Computed values

Within HISS, Sc$_{4}$C$_{3}$ [I-43d, no. 220] is found to have a calculated E$_{g}$ of 1.39 eV.

Within HSE06, cubic MoBaO$_{3}$ (+3.6% biaxial strain in (001), no Poisson relaxation) is found to have a calculated E$_{g}$ of 0.00 eV.

In$_{6}$P$_{3}$AsSb$_{2}$ [P3m1, no. 156] (ε_[1-100] = -1%, uniaxial) was studied in HSE06, where its calculated E$_{g}$ equals 0.00 eV.

Within vdW-DF-cx, Nb$_{3}$Ti$_{3}$C$_{4}$Si$_{2}$ [P3m1, no. 156] is found to have a calculated E$_{g}$ of 0.00 eV.

NbScLaNaO$_{6}$ [R3, no. 146] was studied in evGW0@PBEsol, where its calculated E$_{g}$ equals 6.37 eV.

Within HSE06, rock-salt ZnS [Fm-3m, no. 225] (remark: doubtful) is found to have a calculated E$_{g}$ of 0.73 eV. Experiment gives ZnS (sphalerite, F-43m) a band gap of 3.8 eV (p-type).

Within HSE06, Nb$_{2}$TaGe$_{6}$ [C222, no. 21] is found to have a calculated E$_{g}$ of 0.00 eV.

ordered MgSn$_{0.5}$Ge$_{0.5}$O$_{3}$ [C2/m, no. 12] was studied in DD-r2SCANH, where its calculated E$_{g}$ equals 5.57 eV.

Within HISS, ordered AlTe$_{0.5}$Se$_{0.5}$ [C2, no. 5] is found to have a calculated E$_{g}$ of 0.00 eV.

Within evGW0@PBEsol, RbBrF [I4/mmm, no. 139] is found to have a calculated E$_{g}$ of 5.60 eV.

Within TASK, B1 PbSe (+1% biaxial strain in (110), no Poisson relaxation) is found to have a calculated E$_{g}$ of 1.38 eV. Measurements on unstrained PbSe (Fm-3m) find a band gap of 0.26 eV (295 K, optical absorption edge).

SrSiO$_{3}$ [Pm-3m, no. 221] (at 5 GPa) was studied in PBEsol, where its calculated E$_{g}$ equals 3.29 eV.